First-principles data

Calculations on the (0001) surface of Pt2Si3 (P63/mmc) (12.0 Å film) with DFT (PBE) yield a work function of 4.36 eV.
With r2SCAN meta-GGA, we obtain for a (010)-oriented surface of As1 Ga1 In2 Sb2 (Cm, No. 8) (9.0 Å slab) a CBM depth below vacuum of 3.85 eV.
With rev-vdW-DF2, we obtain for Hf1 N3 Zr2 (I4/mmm, No. 139) a calculated energy gap of 0.00 eV.
Calculations on R8 Ge (R-3) with PET-OMAD-S (machine-learned potential) yield a V/N of 20.4 Å³ per atom. In experiments on Ge (Fd-3m), the volume is 22.63 Å³/atom (298 K, diffraction).
With PBE+D3, we obtain for the (10-10) surface of wurtzite MgTe (P63mc) (11.9 Å film) a CBM depth below vacuum of 3.35 eV.
Calculations on CuAu-ordered In0.5Ga0.5P with PET-OMat-S (machine-learned potential) yield a mixing enthalpy with respect to F-43m GaP and F-43m InP of 22.42 meV/atom.
With DFT (PBEsol), we obtain for a (110)-oriented surface of D03 Fe3Ni (4.0 Å slab) an average nearest-neighbor distance ⟨d_NN⟩ of 2.359 Å, a height difference between the highest and lowest nuclei in the film of 1.958 Å and a shortest interatomic distance of 2.357 Å.
Calculations on a neutral C-on-N antisite in Hf2CN (R-3m) (28-atom cell, from the pure elements) with DFT (PBE) (remark: doubtful: it includes the strain energy of another functional's geometry) yield a formation enthalpy of 1.89 eV.
Calculations on a neutral Ga vacancy defect in alpha-Ga2O3 (R-3c, No. 167) (40-atom supercell) with DFT (PBE) yield an average outward displacement of the defect's nearest neighbors of 0.174 Å and a maximum atomic displacement in the host lattice of 0.290 Å.
With DFT-LDA, we obtain for a neutral N vacancy (next to 3 Ge) in Ge3Si3N8 (P-6) (28-atom cell, from the pure elements) a formation enthalpy of 3.54 eV.
Calculations on ordered PtGe0.5Si0.5 (P2_1/m, No. 11) with PET-OMAD-S (machine-learned potential) (remark: without LO-TO splitting) yield a top zone-centre optical mode of 380 cm^-1.
With DFT (PBE), we obtain for a neutral In vacancy in LaPt4In (I-4m2) (under +1% of biaxial strain in the (001) plane, 24-atom cell) a N(E) within ~0.4 eV of E_F of 0.429 states/eV per atom.